Q: What does r2SCAN+rVV10 give for Ba$_2$GaSbO [P2$_1$/m]?
A: The Ba 5p orbital occupancy per atom is 5.9, the barium 5p band centre (filled states only, valence band top at zero) is -13.68 eV, the Ga 4s orbital occupancy per atom is 1.4, the gallium 4s band centre (filled states only, valence band top at zero) is -5.27 eV, the Ga 4p orbital occupancy per atom is 1.8 and the gallium 4p band centre (filled states only, valence band top at zero) is -2.62 eV.

Q: What does r2SCAN+rVV10 give for Sr$_3$Zn$_2$Bi$_4$ [C2/m]?
A: The calculated band gap with SOC is 0.00 eV.

Task: estimate the DFT-r2SCAN result for Hf3N [R-3c].
Answer: N NQCC (absolute value) 0.132 MHz and highest N NQR frequency 0.099 MHz

Q: What does DFT-r2SCAN give for CsHgF4 [C2/c]?
A: The hole eff. mass (c direction) is 4.2 mₑ and the b-axis hole effective mass is 5.7 mₑ.

Task: estimate the DFT-r2SCAN result for Li3SbS3 [Pna21].
Answer: mean Li Bader volume 3.8 Å3, mean Sb Bader volume 25.1 Å3 and mean S Bader volume 33.8 Å3

Task: estimate the r2SCAN+rVV10 result for K$_3$Pr$_2$PmSe$_6$ [C2/m] (remark: 4f levels left out).
Answer: ΔE$_{hull}$ 1 meV/atom and crystallographic density D$_x$ 4.59 g/cc

Q: What does r2SCAN+rVV10 give for C$_5$H$_5$Br$_2$N$_3$ [Pbcn]?
A: The average partial charge on carbon by Bader partitioning is 0.42 e, the average partial charge on hydrogen by Bader partitioning is 0.38 e, the average partial charge on nitrogen by Bader partitioning is -1.29 e and the average partial charge on bromine by Bader partitioning is -0.08 e.

Task: estimate the r2SCAN shifted to the HSE06 gap result for Rb3PbF7 [Cm].
Answer: direct absorption onset at α = 1 μm⁻¹ 5.37 eV, calculated offset of the absorption onset above the band gap 0.43 eV, direct absorption onset at α = 10 μm⁻¹ 5.75 eV, 589 nm absorption coefficient due to k-conserving transitions 0.00 per μm and ideal solar conversion efficiency of a 0.5 micron thick PV cell without phonon-assisted absorption 0.0 %

Experimentally, BaMnSnS4 (Fdd2) has a volume of 26.95 Å³/atom (diffraction).
Task: estimate the r2SCAN+rVV10 result for BaMnSnS$_4$ [Fdd2].
Answer: average volume per atom 27 Å3/atom

Q: What does r2SCAN+U give for Ce$_5$Ta$_2$O$_{12}$ [C2/m]?
A: The average electron effective mass is 3.50 mₑ.

Q: What does DFT-r2SCAN give for Ag5Au5Sn2 [C2/m]?
A: The average volume per atom is 18 Å3/atom.

Q: What does DFT-r2SCAN give for Ca$_3$Au$_2$Sb [P$\bar{3}$m1]?
A: The antimony electric field gradient (V$_{zz}$) is 4.61 ×10²¹ V/m², the asymmetry parameter η of the Sb EFG tensor is 0.00, the Sb NQCC (absolute value) is 60.5 MHz and the highest Sb NQR frequency is 18.1 MHz.

Task: estimate the DFT-r2SCAN result for Ti$_4$GaSn [C2/m].
Answer: DOS at E$_F$ with SOC 0.57 per eV per atom

Q: What does DFT-r2SCAN give for Ag$_2$ZrIn [P4mm]?
A: The average partial charge on silver by Bader partitioning is -0.40 e, the average partial charge on zirconium by Bader partitioning is 1.07 e and the average partial charge on indium by Bader partitioning is -0.28 e.

Q: What does r2SCAN shifted to the HSE06 gap give for MgS$_2$ [Pa$\bar{3}$]?
A: The direct absorption onset at α = 10 μm⁻¹ is 4.18 eV, the 589 nm absorption coefficient due to k-conserving transitions is 0.00 per μm and the ideal solar conversion efficiency of a 0.5 micron thick PV cell without phonon-assisted absorption is 0.0 %.

Q: What does DFT-r2SCAN give for La$_2$YPt$_2$AgIn$_3$ [Amm2]?
A: The bare intraband plasma frequency ħω_p is 3.46 eV, the minimum Drude plasma frequency over polarization directions is 2.37 eV, the lowest plasmon frequency is 12.02 eV, the localized surface plasmon resonance quality factor −ε$_1$/ε$_2$ at 633 nm is 0.27, the solar absorptance at zero transmittance is 42 % and the luminous transmittance T$_{lum}$ for a 10 nm thin film is 27 %.

Q: What does r2SCAN+U+rVV10 give for Cs$_5$FeO$_4$ [P2$_1$/c]?
A: The mean Cs Bader volume is 35.0 Å3, the mean Fe Bader volume is 9.8 Å3 and the mean O Bader volume is 17.7 Å3.

Task: estimate the DFT-r2SCAN result for YZn4Ga2 [Cmmm].
Answer: average volume per atom 17 Å3/atom

Q: What does DFT-r2SCAN give for MnCo2Sn3 [Cmmm]?
A: The highest spin moment in any atom-centred sphere is 3.32 μ_B.

Task: estimate the DFT-r2SCAN result for NbAuZn4 [P6/mmm].
Answer: volume-specific absorption cross-section σ$_{abs}$/V of a small sphere in H₂O (400–700 nm) 15 μm²/μm³ and volume-specific absorption cross-section σ$_{abs}$/V of a small sphere in H₂O (700–1350 nm) 6.6 μm²/μm³

Task: estimate the r2SCAN+rVV10 result for C$_4$H$_{14}$Al$_2$N$_2$O$_{10}$P$_2$ [P2$_1$/c].
Answer: shear modulus 25.0 GPa, modulus of elasticity in tension 61.3 GPa, Poisson's ratio σ 0.22, crystallographic density D$_x$ 2.17 g/cc, K 29.3 GPa and universal anisotropy 1.7

Q: What does DFT-r2SCAN give for Ti2TaMo2 [R-3m]?
A: The Im ε$_{inter}$ at ħω = 3 eV is 23 and the Im ε$_{inter}$ at ħω = 5 eV is 14.

Q: What does DFT-r2SCAN give for Ti$_4$NbGa$_3$ [I4/mcm]?
A: The mean Ti Bader volume is 12.3 Å3, the mean Nb Bader volume is 17.8 Å3 and the mean Ga Bader volume is 21.4 Å3.

Q: What does DFT-r2SCAN give for hexagonal Li2O2 [P63/mmc]?
A: The C$_{11}$ is 181 GPa, the C$_{12}$ is 60.0 GPa, the C$_{13}$ is 13.4 GPa, the C$_{33}$ is 196 GPa and the C$_{44}$ is 41.4 GPa.